DFT results

Formula  Space group  Case  Method  Result  experiment
Ti8Al7MnN16  P-1  -  r²SCAN  density 4.88 g/cm³; energy above competing phases 207 meV/atom; cohesive energy 5.97 eV/atom; states at Fermi level 0.29 per eV per atom  -
Bi2SnPt3(100) surface  Cmcm  -  RPBE  adsorption energy of O by RPBE 1.76 eV; adsorption energy of OH by RPBE 0.79 eV; adsorption energy of O less that of OH by RPBE 0.97 eV  -
Nb15SiB16  Cmm2  -  r²SCAN  volume 11.3 Å³ per atom  -
Ti8N5  P-4m2  -  r²SCAN  adsorption energy of H by r2SCAN -0.87 eV  -
AlPd4Si(114) surface  Pnma  -  r²SCAN  work function 4.81 eV  -
Ni2TiSn  Fm-3m  -  r2SCAN+rVV10  volume 13.8 Å³ per atom  volume = 14.11 Å³/atom (diffraction)
Zn4Pt2La(210) surface  P4_2/mnm  -  r²SCAN  work function 3.40 eV  -
SrMgSn  Pnma  -  r²SCAN  bulk modulus 40 GPa  -
silicon monotelluride  R3m  -  HSE06  calculated least direct gap 0.37 eV; calculated band gap with spin-orbit coupling 0.08 eV  SiTe (amorphous): optical gap = 1.24 eV (mobility edge to mobility edge transition, pump-probe reflectivity)
TcIn7Ag8Te8Se8  C2  -  HSEsol  net magnetic moment 0.00 μB per atom  -
CuHg2AlTe4  Pmn21  -  HSE06  calculated least direct gap 1.01 eV; calculated band gap with spin-orbit coupling 0.77 eV  -
OsCaRa2O6  Fm-3m  -  r²SCAN  volume 15.1 Å³ per atom  -
monoclinic CuNb2O6  P21/c  -  HSE06  largest atomic moment 0.77 μB; magnetisation 0.00 T; lead of parallel spins over the best other order -2 meV per magnetic atom  -
GaCdAsS  R3m  -  r2SCAN+rVV10  shear modulus 30 GPa; Young's modulus 80 GPa  -
Zr4PSe5  C2/m  -  r2SCAN+rVV10  density 5.74 g/cm³; energy above competing phases 32 meV/atom; cohesive energy 5.67 eV/atom; states at Fermi level 0.35 per eV per atom  -
Ga16Mg8Si8SbAs31(22-3) surface  Cm  -  r²SCAN  surface energy 0.71 J/m²  -
WIn2O6  P2_12_12_1  interstitial zinc atom (Zn_i)  r2SCAN, against HSE06's band edges  defect's deepest level, from the nearer band edge 0.81 eV  -
RhNi3La4  Pmm2  -  r²SCAN  volume 23.0 Å³ per atom  -
AgYTe2(001) surface  P-42_1m  -  r2SCAN+rVV10  ionization potential 5.34 eV  -
GaZnZr6  P4/mmm  -  r²SCAN  net magnetic moment 0.00 μB per atom  -
Cu7Ge  Pmmn  -  r²SCAN  volume 11.9 Å³ per atom  -
double perovskite YNaCs2Br6  -  -  r2SCAN+rVV10  density 4.04 g/cm³; energy above competing phases -11 meV/atom; cohesive energy 3.70 eV/atom  YNaCs2Br6 (Fm-3m): density = 3.9 g/cm³ (Ce-doped)
titanium aluminum carbide 312 MAX phase  -  dilute limit of Sn doping  r²SCAN  heat of solution of Sn -1.25 eV; heat of solution of Sn at saturation -0.41 eV; change of volume by one atom of Sn 3.1 Å³  -
Al6MoHf  P4/mmm  -  r²SCAN  bulk modulus 131 GPa  -